DFT results

Al3V3N8 (space group #6) was studied in PET-OMat-S+D3(BJ) (machine-learned potential), where its volume equals 12 Å³/atom.
zinc-blende tungsten mononitride was studied in PBE, where its density of states within about 0.2 eV of the Fermi level equals 0.947 states/eV per atom, its mean Fermi velocity equals 4.701 10⁵ m/s and its energy relative to the wurtzite structure equals 281.6 meV/atom.
Al2B2N3P (space group #25) was studied in LDA, where its density of states within about 0.2 eV of the Fermi level equals 0.185 states/eV per atom.
ordered Cd0.2Zn0.8S0.8Se0.2 (space group #160) was studied in MACE-MPA-0 (machine-learned potential), where its elastic constant C44 equals 21.34 GPa.
Within optB86b-vdW, AlGaN2 (space group P3m1) (-0.5% uniaxial strain along [1-100]) is found to have a mean electron effective mass of 0.24 m_e.
Within PBEsol+D3(BJ), cubic perovskite potassium zinc fluoride is found to have a mean electron effective mass of 0.44 m_e.
Within PBE, HfNb5CN5 (space group #156) (at 4 GPa) is found to have a density of states within about 0.4 eV of the Fermi level of 0.406 states/eV per atom.
TaWMo2 (space group P2/m) (-1% biaxial strain in the (001) plane) was studied in PBE, where its volume equals 16 Å³/atom.
A sheet of WSeTe (+6% uniaxial strain along a shortest lattice vector) was studied in PBE, where its lattice constant a equals 3.563 Å, its lattice constant b equals 6.180 Å, its mean distance to the nearest neighbour equals 2.646 Å, its height between the outermost atoms equals 3.721 Å, its shortest distance from Te to its first shell of neighbours equals 2.838 Å and its longest distance from Te to its first shell of neighbours equals 2.860 Å.
Within HSE03, RuGe (space group Pm-3m) (on the lattice of RuSi) is found to have a calculated band gap of 0.0 eV. As measured, unstrained RuGe (B20 cubic, P213) has a band gap of 0.15 eV (ceramic, electrical resistivity).
VW2NbS8 (space group Pmm2) was studied in optB88-vdW, where its density of states within about 0.4 eV of the Fermi level equals 0.377 states/eV per atom, its spin polarisation near the Fermi level equals -4.61 % and its largest spin moment on one atom equals 0.333 μB.
Within PET-OMat-S+D3(BJ) (machine-learned potential), Ga2AlN3 (space group #156) (+1% biaxial strain in the (0001) plane) is found to have an energy relative to the unstrained cell of 2.993 meV/atom and a mean in-plane stress, positive in tension of 4.161 GPa.
TiNb3CN3 (space group #123) was studied in r²SCAN, where its formation energy equals -1.2 eV/atom.
Within r²SCAN, a two-dimensional structure of Ca2FeO3Cl (-1% biaxial strain in its plane) is found to have a work function of 4.5 eV.
cubic cadmium selenide (space group #216) was studied in PBEsol, where its lattice constant a equals 6.090 Å, its density equals 5.628 g/cm³, its mean distance to the nearest neighbour equals 2.637 Å, its shortest distance from Cd to its first shell of neighbours equals 2.637 Å and its longest distance from Cd to its first shell of neighbours equals 2.637 Å. In experiments on CdSe (F-43m), a = 6.05 Å (sphalerite, 298 K) and the density is 5.674 g/cm³ (sphalerite).
Within PBE+U, zincite (zinc oxide) (-0.8% uniaxial strain along [1-100]) is found to have an energy relative to the unstrained cell of 0.391 meV/atom and a uniaxial stress, positive in tension of -1.067 GPa.